Calculated properties

Compound; Symmetry; Case; Theory; Remark; Result; measured
tantalum tin sulfide (TaSn3S8); P-3m1, trigonal; (0001) in-plane biaxial strain of -0.5%; HSE06+D3(BJ); -; D(E) averaged from about 0.4 eV below to about 0.4 eV above E_F 0.124 states/eV per atom; -
lead cadmium tin telluride (Pb3CdSnTe5); R3m, rhombohedral; -; r²SCAN; -; "a-axis lattice constant 4.534 Å; c lattice constant 55.49 Å; ρ_calc 7.518 g/cm^3; avg. NN distance r_NN 3.180 Å; minimum first-shell distance around Cd 3.088 Å; largest Cd–ligand distance in the first coordination shell 3.092 Å"; -
W-Nb-Al compound W2NbAl5; I4/mmm, tetragonal; -; PBEsol; -; compression modulus 163 GPa; -
ZrNI; -; ultrathin sheet; PBEsol+U; -; electron affinity 4.01 eV; -
Pb2SnZr3O9; P4/mmm; -; LAK; -; theoretical bandgap 2.72 eV; -
ordered Cd0.25Zn0.75S0.25Se0.75; Cm, monoclinic; -; Stillinger-Weber (force field); -; compression modulus 69 GPa; -
beta-O; R-3m, rhombohedral; -; r²SCAN+D3(BJ); -; "maximum local spin moment 0.660 μB; total energy with respect to the C2/m structure 4.33 meV per atom"; -
magnesium nickel oxide (MgNi2O3); C2/m, monoclinic; -; r²SCAN; doubtful: two programs disagree under PBEsol; magnetic moment 0.67 μ_B/atom; -
rock-salt LaN; Fm-3m; at 9 GPa; revPBE0; doubtful: the result may have an error that comes from the set-up or the analysis; atomic volume 17.8 A^3/atom; LaN (Fm-3m) at ambient pressure: volume = 18.62 Å³/atom (diffraction)
Hf4ZrCo5; P4/mmm; -; r²SCAN; -; atomic volume 15.9 A^3/atom; -
IrPTe; P21/c; -; LDA; -; effective mass of electrons 0.80 m₀; -
YRu2GaC; Cmcm; -; PET-OMat-S (machine-learned potential); -; lowest q = 0 optical phonon frequency ν_opt (minus sign if imaginary) 92.52 cm^-1; -
titanium selenide (TiSe); P-6m2, hexagonal; -; GFN1-xTB (tight binding); -; "D(E) averaged from about 0.2 eV below to about 0.2 eV above E_F 3.861 states/eV per atom; mean carrier speed at the Fermi energy 0.483 10⁵ m/s; G_H 30.99 GPa; aggregate Young's modulus Y (VRH) 80.27 GPa; stiffness matrix element C11 84.15 GPa; stiffness matrix element C12 32.42 GPa"; -
ordered Si3.5Ge0.5C3; R3m, rhombohedral; at p = 1 GPa; r²SCAN+rVV10; doubtful: the cell's symmetry or starting geometry may have kept it from a lower structure; D(E) averaged from about 0.4 eV below to about 0.4 eV above E_F 0.111 states/eV per atom; -
C18H8N4O2; C2/m, monoclinic; -; SG4; -; theoretical minimum vertical band gap 1.425 eV; -
ordered GeSe0.5Te0.5; Cm, monoclinic; (001) in-plane biaxial strain of +3%; r²SCAN; -; "strain-induced change in total energy 6.746 meV per atom; average in-plane stress (tensile positive) 1.409 GPa"; -
Cu-Ag-Pd compound Cu3AgPd5; I-4m2, tetragonal; -; vdW-DF2; doubtful: it includes the strain energy of another functional's geometry; enthalpy of formation 0.20 eV per atom; -
barium magnesium silver phosphide (BaMgAg5P2); P4/mmm, tetragonal; -; PBEsol; doubtful; D(E) averaged from about 0.2 eV below to about 0.2 eV above E_F 0.288 states/eV per atom; -
Ni4AgGa; Cmmm; -; r²SCAN; -; enthalpy of formation 0.04 eV per atom; -
Mg8SeTe7; Pmm2; +1.5% uniaxial strain along [010]; CHGNet 0.3.0 (machine-learned potential); -; atomic volume 33.6 A^3/atom; -
lead tungsten oxide (PbWO3); Cmmm, orthorhombic; -; r²SCAN; -; theoretical bandgap 0.00 eV; -
Ta-Mo-Ni-Ga compound TaMoNiGa5; Pmm2, orthorhombic; -; r²SCAN; -; D(E) averaged from about 0.2 eV below to about 0.2 eV above E_F 0.459 states/eV per atom; -
face-centered cubic Ar; -; -; mTASK; -; effective mass of electrons 0.58 m₀; electron mass = 0.5 m_e (solid, from Wannier series of Xe impurity, impurity exciton spectra)
tantalum tungsten sulfide (TaW2S6); Cm, monoclinic; -; LDA; -; D(E) averaged from about 0.2 eV below to about 0.2 eV above E_F 0.309 states/eV per atom; -
Nb-Cd compound Nb5Cd; Cmmm, orthorhombic; -; PBEsol; -; atomic volume 17.8 A^3/atom; -
CaCdZn2O4; P3m1; -; HSE06@PBE; -; theoretical bandgap 2.24 eV; -
Co4Ru3Al; Cm; -; MACE-MPA-0 (machine-learned potential); -; compression modulus 223 GPa; -
magnesium gallium tin oxide (MgGa2SnO6); R3, rhombohedral; -; r²SCAN; -; theoretical bandgap 3.23 eV; -
C7H7ClO4; P-1; -; HSE06+D3; -; theoretical minimum vertical band gap 3.940 eV; -
ZnCdMnNbO6; P1; spins ferromagnetic; HISS; -; atomic volume 11.1 A^3/atom; -
Mn-Pt-Pd compound Mn2Pt3Pd3; P1, triclinic; -; PBEsol; -; "ρ_calc 14.69 g/cm^3; avg. NN distance r_NN 2.608 Å; a-axis lattice constant 2.739 Å; length of lattice vector b 4.774 Å; c lattice constant 8.917 Å; mean distance between the palladium site and the 12 closest atoms 2.728 Å"; -
V3GeO8; Immm, orthorhombic; -; SCAN; -; maximum local spin moment 1.057 μB; -